Relaxed structures from a DFT study of Bi on Pb's site in PbZrO3 (Pbam)

They can include metastable forms and reference structures, such as a clean host or a free molecule. Learned potentials proposed many of the starting structures, and made any amorphous part.

A periodic cell (BiO96Pb31Zr32, charge -1), relaxed in r2SCAN:
160
Lattice="0 11.8259 -8.2202 0 -11.8259 -8.2202 -11.8314 0 -8.2202" pbc="T T T"
O -11.706 0.107 -22.196
O -10.468 -1.868 -20.551
Bi -10.861 1.586 -20.552
O -10.219 4.029 -20.55
O -11.704 0.108 -18.904
O -5.82 0.071 -18.842
O -11.83 5.929 -18.667
O -11.803 -5.878 -18.648
Zr -10.409 -7.382 -18.494
Zr -10.281 -1.463 -18.511
O -8.697 -0.18 -18.483
Zr -7.462 1.449 -18.519
Zr -10.414 4.468 -18.488
O -9.134 -3.161 -18.27
O -6.181 -2.768 -18.348
O -11.673 -8.98 -18.228
O -11.7 2.88 -18.187
O -5.776 2.866 -18.197
O -8.72 3.052 -18.228
Pb -7.179 -1.45 -16.463
O -10.697 -1.194 -16.463
O -4.767 -1.23 -16.461
O -7.087 1.119 -16.454
Pb -10.658 1.524 -16.458
Pb -7.658 4.337 -16.45
Pb -10.658 -10.301 -16.425
Pb -7.657 -7.488 -16.434
O -10.06 -7.017 -16.44
O -7.701 -4.752 -16.439
Pb -10.104 -4.377 -16.434
O -1.174 1.109 -16.422
Pb -4.722 1.518 -16.446
O -10.06 4.809 -16.441
O -7.701 7.075 -16.442
Pb -10.104 7.448 -16.447
O -10.698 10.632 -16.419
O -11.694 -8.951 -14.691
O -8.715 -8.77 -14.652
O -11.67 2.844 -14.653
O -8.714 3.064 -14.678
O -2.796 3.056 -14.684
O -3.195 -3.154 -14.613
O -9.096 -3.125 -14.623
O -5.767 2.856 -14.643
O -9.133 8.667 -14.611
O -6.118 -2.81 -14.521
O -0.274 -2.741 -14.521
O -2.795 -0.172 -14.501
Zr -7.461 -10.377 -14.364
Zr -10.414 -7.358 -14.393
Zr -4.506 -7.382 -14.385
Zr -7.341 -4.432 -14.386
Zr -10.316 -1.472 -14.406
Zr -4.369 -1.454 -14.402
Zr -7.459 1.447 -14.374
Zr -10.409 4.444 -14.388
Zr -4.499 4.45 -14.395
Zr -7.352 7.373 -14.392
Zr -10.281 10.362 -14.37
O -8.838 -0.056 -14.313
O -5.911 -5.898 -14.219
Zr -1.531 1.475 -14.245
O -11.803 5.947 -14.233
O -5.886 5.949 -14.233
O -5.863 0.034 -14.089
O -8.864 -5.939 -13.988
O -2.938 -5.935 -13.983
O -11.79 0.031 -14.019
O -8.838 5.869 -13.993
O -2.921 5.858 -13.972
Pb -4.744 -10.394 -12.332
O -7.161 -10.002 -12.331
O -4.297 -7.756 -12.331
Pb -7.726 -7.366 -12.331
Pb -1.815 -7.375 -12.332
Pb -10.043 -4.388 -12.33
Pb -4.119 -4.422 -12.33
O -7.595 -4.058 -12.33
O -1.652 -4.063 -12.331
O -10.453 -1.794 -12.33
O -4.496 -1.741 -12.331
Pb -1.177 -1.616 -12.33
Pb -7.019 -1.505 -12.331
Pb -10.675 1.445 -12.331
Pb -4.698 1.546 -12.332
O -2.31 1.46 -12.33
O -7.422 1.781 -12.331
O -10.199 4.059 -12.33
O -4.289 4.052 -12.331
Pb -7.732 4.431 -12.331
Pb -1.817 4.524 -12.333
Pb -10.044 7.389 -12.33
Pb -4.119 7.403 -12.331
O -7.582 7.764 -12.33
O -4.578 9.999 -12.331
Pb -7.067 10.255 -12.333
O -8.863 -5.94 -10.672
O -2.936 -5.936 -10.678
O -8.837 5.868 -10.668
O -2.92 5.856 -10.689
O -11.79 0.032 -10.641
O -5.86 0.036 -10.57
O -5.909 -5.896 -10.442
Zr -1.531 1.476 -10.417
O -5.885 5.95 -10.429
Zr -1.536 -10.37 -10.264
Zr -4.506 -7.383 -10.277
Zr -1.432 -4.45 -10.259
Zr -7.341 -4.432 -10.275
Zr -10.316 -1.472 -10.255
Zr -4.369 -1.454 -10.26
O -8.837 -0.057 -10.349
Zr -7.459 1.447 -10.288
Zr -4.499 4.45 -10.267
Zr -7.352 7.372 -10.269
Zr -1.427 7.402 -10.271
Zr -4.386 10.354 -10.276
O -2.791 -0.176 -10.16
O -6.118 -2.81 -10.139
O -0.274 -2.741 -10.141
O -3.206 8.665 -10.067
O -0.208 9.015 -10.134
O -2.806 -8.77 -10.008
O -3.196 -3.156 -10.049
O -9.098 -3.127 -10.038
O -5.77 2.858 -10.018
O -8.717 3.061 -9.982
O -2.801 3.052 -9.974
Pb -1.308 -1.405 -8.286
Pb -1.745 -7.5 -8.199
O -4.145 -7.015 -8.222
O -1.79 -4.759 -8.218
Pb -4.197 -4.381 -8.234
Pb -7.178 -1.45 -8.199
O -4.765 -1.231 -8.2
O -7.087 1.118 -8.207
O -1.174 1.108 -8.238
Pb -4.721 1.519 -8.219
Pb -1.745 4.325 -8.245
O -4.145 4.811 -8.22
O -1.79 7.067 -8.223
Pb -4.197 7.445 -8.207
Pb -1.307 10.418 -8.157
O -5.772 2.863 -6.464
O -3.204 -3.16 -6.374
O -2.803 3.058 -6.432
O -6.18 -2.768 -6.311
O -0.206 -2.812 -6.305
Zr -1.427 -4.424 -6.171
Zr -4.385 -1.472 -6.165
O -8.698 -0.178 -6.177
Zr -1.535 1.456 -6.177
Zr -1.432 7.376 -6.182
O -2.893 -0.073 -6.053
O -0.001 -5.901 -5.993
O -5.821 0.069 -5.818
O -1.669 -4.087 -4.11
Pb -1.139 -1.502 -4.111
O -1.329 1.813 -4.11
O -2.893 -0.074 -2.167

A periodic cell (BiO96Pb31Zr32, charge -3), relaxed in r2SCAN:
160
Lattice="0 11.8259 -8.2202 0 -11.8259 -8.2202 -11.8314 0 -8.2202" pbc="T T T"
O -10.462 -1.395 -20.55
Bi -10.255 1.522 -20.551
O -10.196 3.934 -20.551
O -5.837 0.091 -18.851
O -11.821 5.935 -18.696
Zr -7.578 1.464 -18.589
Zr -10.423 -7.362 -18.491
Zr -10.273 -1.431 -18.485
Zr -10.403 4.456 -18.488
O -9.16 -3.18 -18.358
O -6.195 -2.752 -18.351
O -8.556 -0.347 -18.317
O -11.718 -8.918 -18.185
O -5.851 2.895 -18.188
O -8.718 3.111 -18.075
Pb -10.705 -10.25 -16.477
O -10.095 -6.956 -16.452
Pb -7.247 -1.364 -16.502
O -4.761 -1.206 -16.461
O -7.123 1.123 -16.46
O -1.293 1.198 -16.484
Pb -4.763 1.536 -16.49
O -10.609 10.392 -16.456
Pb -7.645 -7.476 -16.445
O -7.729 -4.692 -16.444
Pb -10.12 -4.299 -16.44
O -10.605 -1.441 -16.425
Pb -10.706 1.576 -16.406
Pb -7.644 4.352 -16.437
O -10.095 4.871 -16.428
O -7.731 7.132 -16.436
Pb -10.12 7.523 -16.44
Pb -1.283 -1.306 -16.189
O -8.716 -8.714 -14.802
O -3.119 -3.048 -14.662
O -11.715 2.906 -14.694
O -2.837 3.041 -14.716
O -8.751 3.057 -14.691
O -5.778 2.847 -14.633
O -9.108 -3.142 -14.543
O -6.043 -2.865 -14.452
O -0.138 -0.139 -14.465
O -9.159 8.647 -14.524
Zr -10.403 -7.369 -14.394
Zr -4.548 -7.381 -14.395
Zr -7.354 -4.394 -14.389
O -0.181 -2.85 -14.365
Zr -10.327 -1.455 -14.388
Zr -4.388 -1.419 -14.396
O -2.926 -0.003 -14.425
Zr -7.459 1.463 -14.375
Zr -4.493 4.445 -14.408
Zr -10.422 4.463 -14.39
Zr -7.348 7.387 -14.39
Zr -10.273 10.396 -14.396
Zr -7.577 -10.363 -14.292
O -8.82 -0.063 -14.295
Zr -1.445 1.508 -14.289
O -11.823 -5.892 -14.185
O -5.988 -5.929 -14.191
O -5.893 5.955 -14.231
O -11.741 0.108 -14.12
O -8.887 -5.945 -13.977
O -3.009 -5.882 -14
O -5.911 0.018 -14.043
O -2.922 5.85 -13.982
O -8.855 5.885 -13.95
Pb -4.749 -10.382 -12.331
O -7.018 -9.915 -12.33
O -4.357 -7.715 -12.33
Pb -1.877 -7.382 -12.332
Pb -7.621 -7.203 -12.332
Pb -10.057 -4.366 -12.33
Pb -4.17 -4.395 -12.329
O -7.602 -4.11 -12.33
O -1.761 -4.032 -12.33
O -10.474 -1.734 -12.33
O -4.449 -1.723 -12.33
Pb -1.15 -1.64 -12.332
Pb -7.04 -1.465 -12.332
Pb -10.675 1.435 -12.33
Pb -4.577 1.526 -12.333
O -1.977 1.723 -12.33
O -7.384 1.809 -12.331
O -10.204 4.04 -12.33
O -4.288 4.025 -12.33
Pb -7.732 4.436 -12.331
Pb -1.815 4.53 -12.331
Pb -10.04 7.377 -12.329
Pb -4.146 7.428 -12.329
O -7.541 7.762 -12.33
O -4.601 9.989 -12.33
Pb -7.061 10.254 -12.327
O -8.886 -5.946 -10.682
O -3.008 -5.883 -10.66
O -2.921 5.849 -10.678
O -8.853 5.883 -10.71
O -5.909 0.02 -10.619
O -5.986 -5.927 -10.467
O -0.006 -5.895 -10.514
O -11.741 0.11 -10.54
O -8.82 -0.064 -10.367
Zr -1.446 1.508 -10.372
O -5.89 5.957 -10.43
Zr -1.574 -10.383 -10.293
Zr -4.548 -7.381 -10.266
Zr -1.445 -4.459 -10.277
Zr -7.354 -4.394 -10.271
O -0.184 -2.848 -10.295
Zr -10.327 -1.455 -10.272
Zr -4.388 -1.419 -10.265
Zr -7.458 1.463 -10.286
Zr -4.493 4.444 -10.252
Zr -7.348 7.386 -10.27
Zr -1.431 7.394 -10.255
O -0.23 9.019 -10.268
Zr -4.407 10.372 -10.27
O -6.043 -2.864 -10.205
O -0.132 -0.135 -10.19
O -2.921 -0.007 -10.235
O -2.841 -8.757 -10.084
O -9.11 -3.143 -10.115
O -3.239 8.657 -10.071
O -3.121 -3.049 -9.999
O -5.781 2.85 -10.027
O -8.753 3.054 -9.969
O -2.838 3.04 -9.944
O -0.001 3.008 -9.789
Pb -1.285 -1.306 -8.473
Pb -4.175 -4.336 -8.256
Pb -1.72 -7.567 -8.204
O -4.211 -7.019 -8.227
O -1.751 -4.718 -8.224
Pb -7.247 -1.365 -8.158
O -4.761 -1.203 -8.2
O -7.123 1.124 -8.201
O -1.294 1.2 -8.175
Pb -4.764 1.535 -8.171
Pb -1.72 4.259 -8.236
O -4.211 4.806 -8.213
O -1.752 7.107 -8.216
Pb -4.173 7.489 -8.184
O 0 -8.818 -6.65
O -5.848 2.893 -6.471
O -3.237 -3.167 -6.37
O -2.837 3.072 -6.352
O -6.193 -2.753 -6.313
O -8.556 -0.347 -6.345
Zr -1.431 -4.431 -6.185
O -0.23 -2.807 -6.171
Zr -4.407 -1.454 -6.17
Zr -1.444 7.367 -6.163
Zr -1.574 1.443 -6.146
O -2.909 -0.075 -6.01
O -0.009 5.928 -5.927
O -5.837 0.091 -5.809
O -1.732 -4.074 -4.11
Pb -1.161 -1.655 -4.11
O -1.25 1.845 -4.109
O -2.909 -0.076 -2.209

A periodic cell (BiO96Pb31Zr32, charge -2, atomic moments summing to 0.8 μB), relaxed in r2SCAN:
160
Lattice="0 11.8259 -8.2202 0 -11.8259 -8.2202 -11.8314 0 -8.2202" pbc="T T T"
O -10.5 -1.629 -20.55
O -10.272 3.934 -20.551
Bi -10.58 1.645 -20.55
O -5.836 0.062 -18.857
O -11.823 -5.906 -18.71
O -11.825 5.945 -18.689
Zr -10.412 -7.383 -18.499
Zr -10.261 -1.464 -18.492
Zr -7.494 1.463 -18.528
Zr -10.416 4.487 -18.469
O -8.654 -0.23 -18.43
O -9.138 -3.188 -18.323
O -6.187 -2.765 -18.334
O -11.701 -8.941 -18.197
O -5.814 2.865 -18.186
O -8.745 3.057 -18.148
O -11.803 2.985 -18.047
Pb -10.697 -10.271 -16.451
Pb -7.193 -1.411 -16.469
O -4.764 -1.212 -16.46
O -7.094 1.11 -16.453
O -1.254 1.173 -16.46
Pb -7.652 -7.495 -16.435
O -10.078 -6.972 -16.449
O -7.725 -4.735 -16.439
Pb -10.117 -4.327 -16.443
O -10.616 -1.384 -16.435
Pb -4.708 1.522 -16.439
Pb -10.696 1.553 -16.431
Pb -7.651 4.33 -16.446
O -10.079 4.855 -16.432
O -7.726 7.095 -16.442
Pb -10.119 7.503 -16.437
O -10.613 10.437 -16.446
Pb -1.275 -1.313 -16.173
O -11.802 -8.842 -14.835
O -8.744 -8.769 -14.731
O -11.698 2.883 -14.683
O -2.83 3.034 -14.722
O -8.736 3.051 -14.702
O -9.115 -3.158 -14.563
O -3.159 -3.101 -14.631
O -5.77 2.839 -14.631
O -9.139 8.637 -14.555
O -6.09 -2.842 -14.528
O -2.883 -0.069 -14.452
Zr -7.492 -10.362 -14.353
Zr -4.529 -7.389 -14.388
Zr -10.417 -7.339 -14.412
Zr -7.354 -4.416 -14.386
O -0.215 -2.839 -14.434
Zr -10.324 -1.465 -14.397
Zr -4.381 -1.437 -14.392
O -0.049 -0.08 -14.353
Zr -7.457 1.445 -14.37
Zr -10.412 4.443 -14.382
Zr -4.488 4.44 -14.408
Zr -7.343 7.37 -14.391
Zr -10.26 10.364 -14.388
O -8.821 -0.073 -14.29
O -11.828 -5.883 -14.193
O -5.967 -5.932 -14.189
Zr -1.459 1.501 -14.244
O -11.823 5.92 -14.171
O -5.89 5.939 -14.236
O -5.904 0.006 -14.072
O -11.748 0.079 -14.088
O -8.872 -5.97 -13.969
O -2.985 -5.919 -13.99
O -2.917 5.842 -13.972
O -8.842 5.868 -13.958
Pb -4.753 -10.404 -12.33
O -7.12 -9.981 -12.33
O -4.345 -7.753 -12.33
Pb -1.849 -7.394 -12.33
Pb -7.647 -7.265 -12.33
Pb -4.142 -4.414 -12.329
Pb -10.056 -4.343 -12.325
O -7.587 -4.087 -12.33
O -1.715 -4.062 -12.33
O -10.459 -1.77 -12.331
O -4.504 -1.75 -12.33
Pb -1.136 -1.674 -12.33
Pb -7.048 -1.472 -12.329
Pb -10.677 1.422 -12.332
Pb -4.614 1.56 -12.332
O -2.183 1.653 -12.331
O -7.417 1.793 -12.331
O -10.198 4.031 -12.33
O -4.293 4.027 -12.33
Pb -7.719 4.428 -12.332
Pb -1.804 4.547 -12.331
Pb -10.03 7.363 -12.331
Pb -4.141 7.414 -12.33
O -7.54 7.752 -12.33
O -4.589 9.98 -12.33
Pb -7.057 10.257 -12.329
O -8.87 -5.97 -10.692
O -2.985 -5.92 -10.671
O -2.916 5.842 -10.688
O -8.841 5.867 -10.702
O -5.903 0.007 -10.591
O -11.747 0.08 -10.571
O -5.966 -5.931 -10.471
O -8.819 -0.076 -10.373
Zr -1.459 1.501 -10.418
O -5.887 5.94 -10.425
Zr -1.556 -10.389 -10.283
Zr -4.529 -7.389 -10.272
Zr -1.44 -4.477 -10.265
Zr -7.353 -4.416 -10.274
Zr -10.324 -1.464 -10.264
Zr -4.38 -1.436 -10.269
O -0.049 -0.08 -10.31
Zr -7.457 1.446 -10.291
Zr -4.487 4.44 -10.253
Zr -7.342 7.369 -10.269
Zr -1.44 7.409 -10.254
Zr -4.391 10.355 -10.271
O -0.214 -2.84 -10.225
O -2.884 -0.067 -10.209
O -0.225 9.02 -10.242
O -2.832 -8.776 -10.056
O -9.117 -3.161 -10.102
O -6.091 -2.841 -10.136
O -3.236 8.646 -10.064
O -3.16 -3.102 -10.032
O -5.772 2.84 -10.03
O -8.739 3.048 -9.959
O -2.831 3.034 -9.938
Pb -1.272 -1.312 -8.485
Pb -4.195 -4.365 -8.254
Pb -1.724 -7.565 -8.208
O -4.193 -7.021 -8.229
O -1.774 -4.742 -8.222
Pb -7.193 -1.409 -8.19
O -4.764 -1.212 -8.201
O -7.093 1.109 -8.208
O -1.253 1.172 -8.201
Pb -4.708 1.522 -8.222
Pb -1.725 4.261 -8.232
O -4.192 4.804 -8.212
O -1.772 7.084 -8.219
Pb -4.195 7.46 -8.186
O -5.813 2.865 -6.476
O -3.235 -3.179 -6.377
O -2.829 3.051 -6.385
O -6.188 -2.764 -6.326
Zr -1.44 -4.417 -6.187
O -0.225 -2.806 -6.201
Zr -4.391 -1.47 -6.169
O -8.652 -0.23 -6.232
Zr -1.555 1.437 -6.157
Zr -1.441 7.35 -6.176
O -2.908 -0.074 -6.022
O -5.835 0.063 -5.804
O -1.721 -4.076 -4.111
Pb -1.15 -1.626 -4.11
O -1.282 1.83 -4.11
O -2.909 -0.074 -2.2

A periodic cell (BiO96Pb31Zr32, charge +3), relaxed in r2SCAN with forces of up to 0.12 eV/Å left:
160
Lattice="0 11.8259 -8.2202 0 -11.8259 -8.2202 -11.8314 0 -8.2202" pbc="T T T"
O -8.961 0.085 -22.343
O -11.799 0.158 -22.095
O -10.134 3.998 -20.577
O -10.384 -1.487 -20.548
Bi -10.391 0.946 -20.536
O -5.946 -0.025 -18.857
O -9.023 0.136 -18.73
Zr -10.411 4.369 -18.558
Zr -10.419 -7.373 -18.499
Zr -7.431 1.466 -18.476
Zr -10.319 -1.55 -18.442
O -11.647 -9.012 -18.251
O -9.014 -3.026 -18.254
O -8.683 3.118 -18.258
O -6.063 -2.857 -18.217
O -11.616 2.788 -18.151
O -5.737 2.834 -18.233
Pb -10.613 -10.283 -16.468
O -10.015 -7.022 -16.455
O -10.693 -1.084 -16.451
Pb -7.661 4.362 -16.461
O -10.118 4.795 -16.476
Pb -10.017 7.39 -16.488
Pb -7.656 -7.429 -16.421
O -7.705 -4.775 -16.441
Pb -10.093 -4.481 -16.376
Pb -7.095 -1.547 -16.409
O -4.683 -1.16 -16.438
O -7.142 1.141 -16.442
O -1.187 1.073 -16.422
Pb -10.567 1.545 -16.384
Pb -4.673 1.538 -16.426
O -7.672 7.058 -16.434
O -11.733 -8.895 -14.799
O -2.92 2.956 -14.839
O -8.692 -8.745 -14.665
O -5.79 2.903 -14.664
O -8.724 3.079 -14.661
O -9.086 -3.118 -14.608
O -3.134 -3.095 -14.641
O -6.09 -2.802 -14.624
O -11.692 2.854 -14.637
O -9.054 8.745 -14.621
O -0.234 -2.701 -14.506
Zr -7.434 -10.348 -14.391
Zr -10.391 -7.418 -14.367
Zr -4.483 -7.385 -14.362
Zr -7.315 -4.452 -14.388
Zr -10.282 -1.459 -14.379
Zr -4.345 -1.434 -14.381
Zr -7.448 1.464 -14.379
Zr -1.515 1.562 -14.4
Zr -10.409 4.435 -14.405
Zr -4.467 4.39 -14.382
Zr -7.277 7.349 -14.385
Zr -10.303 10.294 -14.445
O -11.645 -5.786 -14.263
O -5.863 -5.877 -14.241
O -8.849 -0.021 -14.241
O -11.759 5.985 -14.207
O -5.731 6.021 -14.233
O -2.831 -0.044 -14.138
O -8.82 -5.933 -14.01
O -2.91 -5.921 -14.039
O -11.818 0.023 -14.025
O -5.862 0.043 -14.049
O -8.848 5.924 -14.008
O -2.612 5.589 -13.797
Pb -10.036 -4.461 -12.438
Pb -1.284 -1.497 -12.412
O -1.418 2.37 -12.365
Pb -10.011 7.287 -12.392
Pb -4.167 7.474 -12.384
Pb -7.093 10.313 -12.387
Pb -4.763 -10.361 -12.317
O -7.264 -9.982 -12.327
O -4.273 -7.727 -12.308
Pb -7.701 -7.405 -12.323
Pb -1.8 -7.385 -12.294
Pb -4.115 -4.439 -12.34
O -7.536 -4.073 -12.338
O -1.641 -4.085 -12.333
O -10.495 -1.807 -12.338
O -4.561 -1.822 -12.339
Pb -7.054 -1.496 -12.338
Pb -4.728 1.434 -12.268
Pb -10.683 1.458 -12.3
O -7.254 1.832 -12.33
O -4.251 4.022 -12.301
O -10.197 4.089 -12.337
Pb -7.737 4.381 -12.283
O -7.497 7.759 -12.34
O -4.61 9.959 -12.33
Pb -1.966 4.454 -12.001
O -0.033 0.131 -10.84
O -0.333 5.567 -10.803
O -3.026 5.916 -10.71
O -8.92 5.965 -10.701
O -2.966 -5.885 -10.635
O -8.989 -5.843 -10.621
O -5.92 -0.009 -10.648
O -2.954 0.078 -10.513
O -5.949 -5.932 -10.415
O -0.011 -5.909 -10.427
O -8.9 0.022 -10.42
O -5.986 5.874 -10.413
Zr -1.552 -10.366 -10.268
Zr -7.348 -4.443 -10.303
Zr -1.432 -4.438 -10.274
Zr -10.287 -1.479 -10.296
Zr -4.348 -1.449 -10.288
Zr -7.461 1.454 -10.28
Zr -7.35 7.396 -10.278
Zr -1.45 7.419 -10.312
Zr -4.397 10.357 -10.276
Zr -4.49 -7.365 -10.249
Zr -1.487 1.515 -10.243
Zr -4.589 4.452 -10.212
O -3.11 -3.055 -10.057
O -6.08 -2.824 -10.06
O -0.193 -2.763 -10.089
O -8.649 3.137 -10.074
O -2.672 3.243 -10.096
O -3.116 8.709 -10.059
O -2.779 -8.732 -9.993
O -8.989 -3.023 -9.978
O -5.697 2.771 -10.031
O -0.112 8.907 -10.04
Pb -4.213 -4.388 -8.276
Pb -7.123 -1.568 -8.287
Pb -1.239 10.336 -8.281
Pb -1.715 -7.432 -8.219
O -4.117 -6.94 -8.19
O -1.785 -4.739 -8.189
Pb -1.244 -1.533 -8.171
O -4.692 -1.154 -8.227
O -10.68 -1.111 -8.213
O -7.098 1.128 -8.216
O -1.242 1.127 -8.243
Pb -4.716 1.49 -8.173
O -4.143 4.763 -8.215
O -1.714 7.041 -8.245
Pb -4.173 7.463 -8.178
Pb -1.716 4.41 -8.146
O -6.137 -2.784 -6.401
O -0.214 -2.794 -6.396
O -5.741 2.83 -6.382
O -2.797 3.069 -6.396
O -3.233 -3.24 -6.322
Zr -4.384 -1.491 -6.174
Zr -1.544 1.466 -6.152
Zr -1.41 7.378 -6.164
Zr -1.369 -4.463 -6.14
O -2.921 -0.066 -6.012
O -5.896 0.003 -5.801
O -1.635 -4.031 -4.123
Pb -1.171 -1.444 -4.147
O -1.349 1.824 -4.099
O -0.029 -0.026 -2.405
O -2.981 0.001 -2.202

A periodic cell (BiO96Pb31Zr32, charge -5), relaxed in r2SCAN:
160
Lattice="0 11.8259 -8.2202 0 -11.8259 -8.2202 -11.8314 0 -8.2202" pbc="T T T"
O -10.492 -1.757 -20.55
Bi -9.85 2.052 -20.55
O -10.989 4.884 -20.55
O -5.747 0.146 -18.69
O -11.799 -5.868 -18.641
Zr -7.515 1.475 -18.578
Zr -10.368 4.341 -18.561
Zr -10.415 -7.366 -18.499
Zr -10.27 -1.443 -18.485
O -9.124 -3.163 -18.403
O -6.201 -2.724 -18.367
O -8.606 -0.274 -18.365
O -11.711 6.063 -18.317
O -11.717 -8.927 -18.184
O -5.883 2.962 -18.153
O -8.745 3.005 -17.8
Pb -10.61 -10.247 -16.47
Pb -7.632 -7.485 -16.522
O -10.046 -6.965 -16.479
Pb -7.225 -1.422 -16.519
O -1.234 1.081 -16.475
Pb -4.78 1.517 -16.544
Pb -10.192 7.315 -16.482
O -10.64 10.59 -16.456
O -7.699 -4.683 -16.444
Pb -10.191 -4.51 -16.399
O -4.715 -1.265 -16.44
O -10.64 -1.236 -16.423
O -7.109 1.08 -16.419
Pb -10.61 1.579 -16.411
Pb -7.631 4.342 -16.358
O -10.046 4.86 -16.401
O -7.699 7.143 -16.435
O -8.746 -8.821 -15.08
O -11.714 2.897 -14.693
O -5.801 2.882 -14.667
O -2.846 3.042 -14.701
O -11.714 -5.765 -14.563
O -9.122 -3.179 -14.58
O -0.179 -2.837 -14.571
O -8.75 3.02 -14.623
O -3.211 -3.149 -14.535
O -6.149 -2.784 -14.493
O -9.127 8.662 -14.476
Zr -4.516 -7.364 -14.395
Zr -7.352 -4.427 -14.367
Zr -10.294 -1.524 -14.375
Zr -4.39 -1.455 -14.395
Zr -7.45 1.437 -14.373
Zr -1.492 1.476 -14.357
Zr -4.483 4.428 -14.387
Zr -10.414 4.46 -14.381
Zr -7.352 7.372 -14.415
Zr -10.269 10.384 -14.394
Zr -7.514 -10.352 -14.303
Zr -10.369 -7.484 -14.319
O -5.803 -5.781 -14.343
O -8.823 -0.081 -14.256
O -2.941 -0.02 -14.289
O -0.05 -0.062 -14.196
O -11.798 5.958 -14.238
O -5.817 6.017 -14.205
O -8.807 -6.047 -13.982
O -2.911 -5.975 -13.993
O -5.859 0.046 -14.014
O -11.751 0.068 -14.025
O -2.86 5.834 -14.002
O -8.79 5.855 -13.99
Pb -4.622 -10.442 -12.33
O -6.811 -10.05 -12.33
O -4.292 -7.78 -12.33
Pb -7.64 -7.426 -12.33
Pb -1.841 -7.348 -12.33
Pb -10.23 -4.718 -12.328
Pb -4.142 -4.351 -12.33
O -7.484 -4.116 -12.33
O -1.644 -4.077 -12.33
O -10.537 -1.776 -12.33
O -4.571 -1.806 -12.33
Pb -7.052 -1.582 -12.33
Pb -1.084 -1.354 -12.332
Pb -10.673 1.384 -12.33
Pb -4.706 1.449 -12.329
O -7.238 1.82 -12.33
O -1.59 1.75 -12.33
O -10.201 4.093 -12.329
O -4.372 4.077 -12.33
Pb -1.697 4.45 -12.33
Pb -7.714 4.452 -12.33
Pb -4.097 7.353 -12.33
Pb -10.022 7.501 -12.331
O -7.524 7.775 -12.33
O -4.652 10.068 -12.33
Pb -7.076 10.171 -12.327
O -8.807 -6.047 -10.678
O -2.911 -5.976 -10.667
O -2.859 5.833 -10.657
O -8.79 5.854 -10.668
O -5.859 0.046 -10.646
O -11.751 0.069 -10.633
O -0.052 -0.063 -10.462
O -5.816 6.018 -10.455
O -8.822 -0.082 -10.403
O -2.943 -0.018 -10.37
Zr -1.542 -10.381 -10.276
Zr -4.516 -7.364 -10.264
O -5.802 -5.78 -10.315
Zr -7.352 -4.427 -10.292
Zr -1.431 -4.429 -10.295
Zr -10.294 -1.524 -10.285
Zr -4.39 -1.455 -10.265
Zr -7.45 1.437 -10.287
Zr -1.493 1.476 -10.303
Zr -4.483 4.427 -10.272
Zr -4.376 10.347 -10.266
O -6.149 -2.784 -10.166
Zr -7.352 7.371 -10.244
Zr -1.413 7.374 -10.233
O -3.218 8.646 -10.157
O -9.122 -3.18 -10.081
O -3.21 -3.149 -10.125
O -0.178 -2.839 -10.087
O -0.262 9.08 -10.095
O -2.869 -8.824 -10.004
O -5.802 2.883 -9.994
O -8.753 3.017 -10.035
O -2.847 3.041 -9.958
O -0.03 3.016 -9.741
O -1.847 -4.681 -8.251
Pb -4.218 -4.424 -8.259
Pb -1.199 -1.435 -8.31
Pb -1.695 4.327 -8.251
Pb -1.694 -7.498 -8.189
O -4.169 -6.979 -8.217
O -4.715 -1.265 -8.22
O -7.108 1.08 -8.24
O -1.233 1.081 -8.184
O -4.169 4.847 -8.222
O -1.847 7.145 -8.189
Pb -4.218 7.402 -8.18
Pb -7.226 -1.422 -8.142
Pb -4.78 1.516 -8.115
Pb -1.198 10.39 -8.13
O -0.03 -8.81 -6.698
O -5.883 2.962 -6.507
O -2.868 3.003 -6.434
O -3.219 -3.18 -6.282
O -6.201 -2.723 -6.293
O -0.263 -2.746 -6.343
O -8.604 -0.275 -6.294
Zr -1.413 -4.452 -6.207
Zr -4.377 -1.478 -6.174
Zr -1.542 1.445 -6.163
Zr -1.431 7.397 -6.144
O -2.847 -0.124 -6.021
O -5.745 0.148 -5.971
O -1.48 -4.189 -4.11
Pb -1.139 -1.558 -4.112
O -1.289 1.828 -4.109
O -2.848 -0.124 -2.199
